Calculated properties

When the mercury cadmium oxide Hg$_4$CdO$_5$ in C2, No. 5 is calculated with r2SCAN+rVV10, the calculated smallest valence-to-conduction band separation at the same k-point is 1.54 eV.
When Mg2AlB2 in P-6m2 is calculated with r2SCAN meta-GGA, the E$_{form}$ is -0.06 eV/atom.
When RuAl2 in Fddd is calculated with r2SCAN meta-GGA, the V/N is 13.7 A^3/atom.
We ran DFT (PBE) on LaFe$_3$(BO$_3$)$_4$ in R32, No. 155 and found that its calculated smallest valence-to-conduction band separation at the same k-point is 1.08 eV.
When the chromium vanadium selenide Cr$_2$V$_3$Se$_6$ in P$\bar{3}$1m, No. 162 is calculated with r2SCAN meta-GGA (remark: the magnetic order is undecided), the largest site-resolved magnetic moment is 2.95 Bohr magnetons and the μ_0M_s is 0.00 T.
We ran r2SCAN meta-GGA on the cobalt carbide Co$_2$C in Pnnm, No. 58 and found that its V/N is 9.0 A^3/atom. In experiments on it, the volume is 9.38 Å³/atom (diffraction).
We ran r2SCAN+U on the strontium manganese niobium oxide Sr$_3$MnNb$_2$O$_9$ in P$\bar{3}$m1, No. 164 and found that its net magnetization is 0.00 μB/atom.
When AlPO$_4$ in I$\bar{4}$, No. 82 is calculated with Slack's formula on r2SCAN's elastic constants, the lattice thermal conductivity at 300 K from the Slack model is 14.3 W/(m·K).
We ran DFT (PBE) on the cesium sulfide Cs$_4$S in P6$_3$/mmc, No. 194 and found that its V/N is 90.5 A^3/atom.
We ran HSE06 hybrid DFT on 2H-BaCoO$_3$ in P6$_3$/mmc, No. 194 and found that its E$_g$^HSE06 is 2.59 eV.
When intermetallic LaMn$_2$Ni$_3$ in P6/mmm, No. 191 (double counting: fixed, kelvin: 600) is calculated with PBEsol+DMFT at 600 K with a fixed double counting, paramagnetic, the E$_g$ (DMFT, paramagnetic) is 0.0 eV, the max. long-lived local moment m$_z$ (DMFT, PM phase) is 3.4 Bohr magnetons and the maximum instantaneous local moment along a single axis (DMFT) is 3.62 Bohr magnetons.
When Be3ZrS4 in P3m1 is calculated with r2SCAN meta-GGA, the modulus of rigidity is 63 GPa and the Young's modulus of elasticity is 158 GPa.